Calculated properties

* orthorhombic CrFeTe<sub>2</sub> (Imm2): AM05 (remark: doubtful: it includes the strain energy of another functional's geometry) ΔE<sub>f</sub> 0.18 eV atom⁻¹
* orthorhombic NbSi<sub>8</sub>TaTi<sub>2</sub>V<sub>4</sub> (Amm2): PET-MAD-S 1.6 (machine-learned potential) (remark: doubtful: it relaxed to a cell whose proportions differ from the given one's by over 8%) Debye temperature from elastic constants 509.9 K
* hexagonal ordered In<sub>0.25</sub>Ga<sub>0.75</sub>N (P6<sub>3</sub>mc), neutral native Ga interstitial, 48-atom cell: DFT-r2SCAN calculated widest DOS gap near the Fermi level E<sub>F</sub> 1.342 eV, calculated gap between the highest occupied and lowest unoccupied levels 0.000 eV; vs experimental value: In0.25Ga0.75N (alloy, wurtzite, P63mc): band gap = 2.71 eV (film, spectroscopic ellipsometry)
* trigonal Ge<sub>2</sub>SbScTe<sub>5</sub> (P3m1), substitutional Bi impurity at the Ge site (site 2 of 2), 1 in 8: DFT-r2SCAN (remark: doubtful: it includes the strain energy of another functional's geometry) energy of substitution 0.34 eV
* W3MoS4Te4 (Pm): HSE06@PBE calculated VBM–CBM gap 0.91 eV
* ferroelectric lithium metaniobate (R3c): PET-MAD-S 1.6+D3(BJ) (machine-learned potential) volume 10.4 Å³ per atom; vs experimental value: volume = 10.62 Å³/atom (293 K, diffraction)
* monoclinic GaInO<sub>3</sub> (Cm), neutral In-site vacancy (6-fold site), 30-atom cell: r²SCAN+rVV10 total spin magnetic moment of the cell 3 μ_B, largest local magnetic moment (spin contribution) 0.600 μ_B
* trigonal C<sub>2</sub>SiW (P3m1), neutral C-site vacancy (next to 4 W), 32-atom cell: DFT-PBEsol avg. 1NN radial relaxation around the defect (+ outward, − inward) -0.276 Å, largest host-atom relaxation distance 0.302 Å